DFT results

B6Co20V3 [Fm-3m]; DFT-PBE; magnetic moment per atom 0.44 μB per atom
FeO6Sn2Ta [Fm-3m]; DFT-r2SCAN (remark: not the ground state); magnetic moment per atom 0.50 μB per atom
rutile F2Fe [P4_2/mnm], uniaxial strain ε = +2% along [100]; r2SCAN0; magnetic moment per atom 0.00 μB per atom; vs observed: F2Fe (amorphous): saturation moment per atom 1.3 μB (film, approximate; saturated at high field, below 21 K, magnetization)
Ga3PtSm [I-4m2]; WC; magnetic moment per atom 1.17 μB per atom
HCrO2 [Cmcm]; DFT-PBEsol; magnetic moment per atom 0.75 μB per atom
Fe2PtNi [R-3m]; PW91; magnetic moment per atom 1.59 μB per atom
CrGeTe3 [R-3], (0001)-plane biaxial strain: -2%; DFT (LDA); magnetic moment per atom 0.60 μB per atom; vs observed: unstrained CrGeTe3 (layered van der Waals honeycomb, R-3): saturation moment per atom 0.6 μB (single crystal, 2 K, isothermal magnetization)
BiCoO6V [P4_2nm]; PBE+U; magnetic moment per atom 0.56 μB per atom
MnPt [P4/mmm], +1% biaxial strain in the (001) plane; DFT-PBE; magnetic moment per atom 0.00 μB per atom
AlMg2Mn3Se8 [R-3m]; DFT-r2SCAN; magnetic moment per atom 0.86 μB per atom
Ba2O6RuTa [P4/mmm], (001)-plane biaxial strain: +1%; DFT-HSE06; magnetic moment per atom 0.11 μB per atom
FePd [Pm-3m]; DFT-PBE (remark: not the ground state); magnetic moment per atom 1.71 μB per atom; vs observed: Fe0.5Pd0.5 (alloy, Fm-3m): saturation moment per atom 1.586 μB
BaO6RuSrTi [P4mm], (110)-plane biaxial strain: -1.5%; DFT-PBE (remark: doubtful); magnetic moment per atom 0.04 μB per atom
alpha-Fe, uniaxial strain ε = -2.4% along [001]; DFT-PBEsol; magnetic moment per atom 2.09 μB per atom; vs observed: unstrained Fe (Im-3m): saturation moment per atom 2.2 μB (bulk)
Ti3CoSi4 [Pmmm], at 16 GPa; DFT-r2SCAN; magnetic moment per atom 0.23 μB per atom
Co3La2 [Cmce]; DFT (LDA); magnetic moment per atom 0.39 μB per atom
CrN2Ta [Imm2], using the TaNbN2 cell parameters; SCAN; magnetic moment per atom 0.27 μB per atom
CrGa4 [C2/m], -2% biaxial strain in the (001) plane; DFT (LDA); magnetic moment per atom 0.00 μB per atom
Co2FePd [P4mm], (110)-plane biaxial strain: +3.6%; DFT (LDA); magnetic moment per atom 1.60 μB per atom
NbO8V3 [Cm]; DFT-PBEsol; magnetic moment per atom 0.33 μB per atom
Nb4NiP [P4/mcc]; DFT-PBE; magnetic moment per atom 0.00 μB per atom
CoFeNi2 [Pmm2]; DFT (LDA); magnetic moment per atom 1.35 μB per atom
ordered Sr0.5Ca0.5RuO3 [I-42m]; SCAN; magnetic moment per atom 0.03 μB per atom
Co2K3O4 [Cmcm]; DFT-r2SCAN; magnetic moment per atom 0.33 μB per atom